Computed values

At the GGA-PBEsol level, PbSnBa2O6 (space group I4/m, no. 87) shows an atomic volume of 14.8 Å3/atom.
At the GGA-PBE level, Ba2S3 (space group I41md, no. 109) shows an atomic volume of 30.0 Å3/atom.
Experimentally, Pt5La (P6/mmm) has a volume of 18.42 Å³/atom (diffraction). According to PET-OMat-S (machine-learned potential), Pt5La (space group P6/mmm, no. 191) has an atomic volume of 19.0 Å3/atom.
In experiments on Pb3Ca (Pm-3m), the volume is 29.25 Å³/atom (diffraction). According to GGA-PBE, Pb3Ca (space group Pm-3m, no. 221) has an atomic volume of 30.5 Å3/atom.
As measured, AgAlO2 (P63/mmc) has a volume of 11.09 Å³/atom (diffraction). At the GGA-PBEsol level, AgAlO2 (space group C2/m) shows an atomic volume of 10.4 Å3/atom.
According to PET-OMAD-S+D3(BJ) (machine-learned potential), ordered Mg0.5Zn0.5Cl2 (space group C2/m, no. 12) has an atomic volume of 20.4 Å3/atom.
According to PET-OMat-S (machine-learned potential), Mn3MgLiNaO8 (space group R3m, no. 160) has an atomic volume of 11.0 Å3/atom.
At the PBE+D3(BJ) level, MoReS2Se2 (space group Cm) shows an atomic volume of 18.1 Å3/atom.
When In2Si2O7 (C2/m) is measured, the volume is 11.89 Å³/atom (300 K, diffraction). According to GGA-PBEsol, indium disilicate (space group C2/m, no. 12) has an atomic volume of 12.1 Å3/atom.
According to GGA-PBE, CoZn2Cd2MgO6 (space group Cm, no. 8) has an atomic volume of 13.6 Å3/atom.
According to PBE+D3(BJ), ordered BiI0.75Br0.25 (space group Cm, no. 8) has an atomic volume of 38.5 Å3/atom.
Experimentally, SiS2 (I-42d) has a volume of 21.34 Å³/atom (diffraction). At the PBE+D3 level, silicon disulfide (space group P21/c, no. 14) shows an atomic volume of 23.1 Å3/atom.
According to GGA-PBE, YSc4In3N8 (space group Pm) has an atomic volume of 12.6 Å3/atom.
Measurements on Au (P63/mmc) find a volume of 17.77 Å³/atom (diffraction). At the revPBE+D3(BJ) level, hcp gold shows an atomic volume of 16.9 Å3/atom.
At the GGA-PBEsol level, NiFeGe2 (space group Pmn21, no. 31) shows an atomic volume of 12.8 Å3/atom.
At the r²SCAN level, Bi4CdZnO12 (space group Pm, no. 6) shows an atomic volume of 13.8 Å3/atom.
At the PET-OMAD-S (machine-learned potential) level, defect chalcopyrite zinc gallium telluride (space group I-4, no. 82) shows an atomic volume of 29.5 Å3/atom.
At the EAM (force field) level, CoFe4 (space group I4/mmm, no. 139) shows an atomic volume of 11.6 Å3/atom.
At the PET-MAD-S 1.6 (machine-learned potential) level, ordered ZnS0.5Te0.5 (space group R3m, no. 160) shows an atomic volume of 23.9 Å3/atom.
At the GGA-PBE level, Ni2Co2Fe (space group I4/mmm, no. 139) shows an atomic volume of 11.1 Å3/atom.
At the PET-OMat-S (machine-learned potential) level, NiPdSi2 (space group Pmc21, no. 26) shows an atomic volume of 13.5 Å3/atom.
At the r2SCAN+D3(BJ) level, ordered InTe0.5Se0.5 (space group Cm, no. 8) shows an atomic volume of 32.9 Å3/atom.
According to PET-OMAD-S+D3(BJ) (machine-learned potential), Sb2SSeTe (space group R3m) has an atomic volume of 25.4 Å3/atom.
At the GGA-PBE level, MgS2 (space group R-3m, no. 166) shows an atomic volume of 21.0 Å3/atom.
According to GGA-PBEsol, Al2CTe (space group R3m, no. 160) has an atomic volume of 19.0 Å3/atom.
In experiments on OsS2 (Pa-3), the volume is 14.79 Å³/atom (diffraction). According to GGA-PBE, pyrite-type osmium disulfide has an atomic volume of 15.1 Å3/atom.
As measured, AlAs (F-43m) has a volume of 22.67 Å³/atom (diffraction). At the GGA-PBE level, rock-salt aluminum arsenide shows an atomic volume of 18.7 Å3/atom.
According to BLYP, TiZrFe2Bi2Pb2O12 (space group C2, no. 5) (remark: not the ground state) has an atomic volume of 15.4 Å3/atom.
Experimentally, ZrO2 (P42/nmc) has a volume of 11.16 Å³/atom (diffraction). At the GGA-PBEsol level, zirconium dioxide (space group P42/nmc, no. 137) shows an atomic volume of 11.1 Å3/atom.
When CdO (Fm-3m) is measured, the volume is 12.95 Å³/atom (diffraction). At the DFT-LDA level, rock-salt cadmium oxide shows an atomic volume of 12.6 Å3/atom.
As measured, C (Fd-3m) has a volume of 5.67 Å³/atom (diffraction). According to Tersoff (force field), C (space group Fd-3m) has an atomic volume of 5.7 Å3/atom.
At the MACE-MPA-0 (machine-learned potential) level, AuYH2O4 (space group Pm, no. 6) shows an atomic volume of 11.1 Å3/atom.